formula	space group	case	theory	remark	result	expt.
Ag3VSSe3	R3m	Cl_S, site fraction 1/4	r2SCAN	-	net spin magnetisation per cell 1 μ_B; max. atomic spin moment ms 1.279 μ_B	-
InGa3Al2P6	C2	(100) surface, thickness t = 5.9 Å	HSE06	-	mean nearest-neighbor separation 2.356 Å; film thickness t from the outermost nuclear positions 4.532 Å; shortest interatomic distance d_min 2.329 Å	-
SrCaNF	R3m	-	PBEsol	-	calculated lowest direct band-gap energy E_dir 1.885 eV	-
Cd4Zn6TeS3Se6	Pm	-	PET-OMat-S (machine-learned potential)	-	cell volume per atom 25.5 Å³/atom	-
KNaCd2Sb2	P-3m1	-	PBEsol	-	bulk modulus 25 GPa	-
Al2TeS	P4/mmm	-	MS2	-	density of electronic states g(E) within roughly 0.4 eV on either side of the Fermi level 0.331 states/eV per atom	-
BiSBr	P2_1/m	Li_i^{0}, periodic cell with 24 atoms	HSE06+D3(BJ)	-	calculated largest spacing between adjacent energy levels near the Fermi level 1.957 eV; calculated energy separation between the highest filled and lowest empty states 0.000 eV	undoped BiSBr (Pnma): band gap 1.95 eV (experimental value quoted from Springer Materials)
alpha-FeMoO4	-	Co_Fe (site 1 of 2), site fraction 1/4	r2SCAN	-	net spin magnetisation per cell 15 μ_B; max. atomic spin moment ms 3.724 μ_B	-
BiIn3Te6	-	neutral Te-on-In antisite (6-fold site) in a sheet, 40-atom cell, from the pure elements	HSE06	doubtful: it includes the strain energy of another functional's geometry	defect formation energy 1.91 eV	-
Pb2CdS3	Cmcm	-	PET-OMAD-S (machine-learned potential)	-	lowest zone-centre optic mode frequency (negative when imaginary) -49.20 cm-1	-
Ag2CdGeTeS3	P1	-	r2SCAN	-	energy relative to the composition-weighted average of Ag2CdGeTe4 and Ag2CdGeS4 in their I-4 forms 19.64 meV/atom	-
LaYNi2O5	Pm	-	r2SCAN0	-	energy relative to the composition-weighted average of La2Ni2O5 and Y2Ni2O5 in their P42/m forms 14.75 meV/atom	-
Hf3ZrO	R-3m	-	r2SCAN	-	unit-cell edge length a 6.377 Å; length of lattice vector c 7.807 Å	-
Y2RhPd	I4/mmm	-	PBEsol	-	θD^el 267.4 K	-
Li2ZnGeO4	Pmn2_1	-	r2SCAN+D3(BJ)	-	calculated largest spacing between adjacent energy levels near the Fermi level 3.873 eV; calculated energy separation between the highest filled and lowest empty states 3.873 eV	-
HfSnS4	Pmc2_1	-	PET-OMAD-S+D3(BJ) (machine-learned potential)	-	bulk modulus 46 GPa	-
ZnAlNO	Pca21	As substituting for N, 1 in 8	HSE06	-	unit-cell edge length a 5.583 Å; lattice parameter b 6.384 Å; length of lattice vector c 5.218 Å; mean dopant-site bond length (CN = 4) 2.294 Å; ΔV_atom/V_atom 5.211 %	-
PdRh4Pt3Ag4	Cm	-	r2SCAN	-	mass density 13.90 g/cm³; mean nearest-neighbor separation 2.706 Å; unit-cell edge length a 9.552 Å; lattice parameter b 5.529 Å; length of lattice vector c 8.424 Å; lattice parameter β (conventional cell) 124.5 degrees	-
HfTiAl2	P4/mmm	-	rMS-RPBEl	-	density of electronic states g(E) within roughly 0.4 eV on either side of the Fermi level 0.766 states/eV per atom	-
Sr2Ag3GaAl4	P-4m2	Ar_i^{0}, periodic cell with 30 atoms	HISS	-	density of electronic states g(E) within roughly 0.4 eV on either side of the Fermi level 0.329 states/eV per atom	-
VW2GeSi5	I4mm	(110) surface, thickness t = 9.0 Å	r2SCAN	-	density of electronic states g(E) within roughly 0.2 eV on either side of the Fermi level 0.572 states/eV per atom	-
Ba2ZnNAs	P21/m	neutral N interstitial, 30-atom cell, from the pure elements	r2SCAN	-	defect formation energy 0.70 eV	-
K2HfPoO6	Fm-3m	Vac_K^{0}, periodic cell with 30 atoms	r2SCAN	-	average outward displacement of the defect's nearest neighbors 0.040 Å; largest host-atom relaxation distance 0.062 Å	-
Zr2AlN	R-3m	(11-20) surface, thickness t = 9.6 Å	LDA	-	density of electronic states g(E) within roughly 0.2 eV on either side of the Fermi level 0.483 states/eV per atom	-
V3Ag2	I4/mmm	-	PBEsol	-	lowest zone-centre optic mode frequency (negative when imaginary) 101.2 cm-1	-
A15 V3Sn	-	Mg_Sn, site fraction 1/8	r2SCAN+SOC	-	density of electronic states g(E) within roughly 0.4 eV on either side of the Fermi level 1.319 states/eV per atom	-
RuTlTeO6	P312	-	r2SCAN	-	density of electronic states g(E) within roughly 0.4 eV on either side of the Fermi level 0.287 states/eV per atom; spin polarization around the Fermi energy -40.49 %; max. atomic spin moment ms 1.257 μ_B	-
SrPtGa	P-6m2	-	LDA	-	density of electronic states g(E) within roughly 0.4 eV on either side of the Fermi level 0.625 states/eV per atom	-
PtCoO2 delafossite	-	P_O, site fraction 1/14	r2SCAN	-	substitution energy E_sub 3.74 eV	-
MgIn2S2Te2	C2	-	PBE0-1/3	-	G_VRH 15.35 GPa; VRH-averaged elastic modulus E 39.20 GPa; Γ-point frequency of the computational cell's topmost phonon branch 321.3 cm-1; Poisson's ratio (Voigt–Reuss–Hill average) 0.277; longitudinal wave velocity of the polycrystalline aggregate 3.349 km s⁻¹; transverse wave speed cT in a polycrystalline solid 1.861 km s⁻¹	-
BaSr3Sb4O14	Amm2	-	AM05	-	calculated bandgap energy 0.00 eV	-
Zr3Cu4Al2	C2/m	(001) surface, thickness t = 14.1 Å	PBEsol	-	work function Φ 4.04 eV	-